Calculated properties

r²SCAN+rVV10 run on NaTlCaCl4 (Imma) finished: volume = 29.0 Å³/atom
DFT-r2SCAN run on RbAc(HF2)2F2 (C2/c) finished: volume = 13.8 Å³/atom
DFT-r2SCAN run on Rh₂PdSn₄ (C2/m) finished: volume = 20.4 Å³/atom
DFT-r2SCAN run on CaSc₂Ga₆ (Immm) finished: volume = 20.3 Å³/atom
DFT-r2SCAN run on SnNb₂O₆ (R3) finished: volume = 13.9 Å³/atom [measured: SnNb2O6 (C2/c): volume 12.87 Å³/atom (diffraction)]
DFT-r2SCAN run on Sc₃AuO (I4/mcm) finished: volume = 16.6 Å³/atom
r²SCAN+rVV10 run on Eu₃GaP₃ (Cmce) finished: volume = 24.3 Å³/atom [measured: volume 25.75 Å³/atom (diffraction)]
DFT-r2SCAN run on Sc₄Rh₂CuAg (R3̄m) finished: volume = 17.4 Å³/atom
DFT-r2SCAN run on TiMoB2 (Pmc21) finished: volume = 10.3 Å³/atom
DFT-r2SCAN run on PdPtAuAl (P4mm) finished: volume = 15.2 Å³/atom
r²SCAN+U run on K₂CaPu₃O₁₂ (P1̄) finished: volume = 16.0 Å³/atom
DFT-r2SCAN run on Mg4Ni2In3 (C2/m) finished: volume = 19.1 Å³/atom
DFT-r2SCAN run on MgCu2Zn (P4/mmm) finished: volume = 13.8 Å³/atom
DFT-r2SCAN run on ScMg₁₄Zn (P4/mmm) finished: volume = 21.9 Å³/atom
DFT-r2SCAN run on TaPdPt6 (P4/mmm) finished: volume = 15.4 Å³/atom
DFT-r2SCAN run on Ti3CrGa2C2 (P3m1) finished: volume = 13.1 Å³/atom
r²SCAN+rVV10 run on PtIrI₆Br (P312) finished: volume = 36.2 Å³/atom
r²SCAN+rVV10 run on ordered Cs₀.₁₂₅Rb₀.₃₇₅K₀.₅Br (R3̄m) finished: volume = 38.3 Å³/atom
DFT-r2SCAN run on TaFeNi (Imma) finished: volume = 13.0 Å³/atom
DFT-r2SCAN run on CeOs4As12 (Im-3) finished: volume = 18.4 Å³/atom
DFT-r2SCAN run on KIrGe (P4/nmm) finished: volume = 24.1 Å³/atom
DFT-r2SCAN run on Pt₂Ag₅Au₄ (P2/m) finished: volume = 17.4 Å³/atom
DFT-r2SCAN run on Li₄Sn₃O₈ (R3̄m) finished: volume = 11.3 Å³/atom
r²SCAN+rVV10 run on Tl₂SrNpS₄ (P2/m) finished: volume = 27.6 Å³/atom